Simulation summary

## BaSrTa2O7 (Cmcm)
r2SCAN+rVV10 results
mean atomic volume: 14.2 A^3/atom
experimental value: BaSrTa2O7 (Immm): volume = 14.35 Å³/atom (diffraction)

## TiSnO4 (Cmmm), Al on Ti's site
the study of a defect (r2SCAN, against HSE06's band edges, with one trapped carrier's self-interaction removed) results
defect formation energy at mid-gap under the most favorable growth conditions: 0.68 eV

## ilmenite NaSbO3 (R-3)
r2SCAN+rVV10 results
formation energy from the elements: -1.84 eV per atom

## (0001)-oriented Bi2 Se5 Sr2 surface (P3̄m1, #164)
RPBE results
RPBE ΔE_ads(*H): 1.29 eV

## N1 O1 Ti3 (R3c, #161)
RPBE results
RPBE ΔE_ads(*H): -0.89 eV

## Co2 Mn3 (R3̄m, #166)
r²SCAN results
mean atomic volume: 12.3 A^3/atom

## (310)-oriented antiperovskite Y₃InC surface
r²SCAN results
work function: 2.91 eV

## Pt1 Sc1 Y2 (Pnma, #62), face: (0 1 0)
r²SCAN results
area-averaged γ of the equilibrium crystal shape (ECS): 1.22 J m⁻²
relative area of the most exposed facet family in the Wulff construction: 14 %
flatness of the Wulff polyhedron: 1.02
elongation of the Wulff shape: 1
sphericity Ψ of the equilibrium particle shape: 0.98
formation energy E_f of 5 nm NPs: -0.497 eV per atom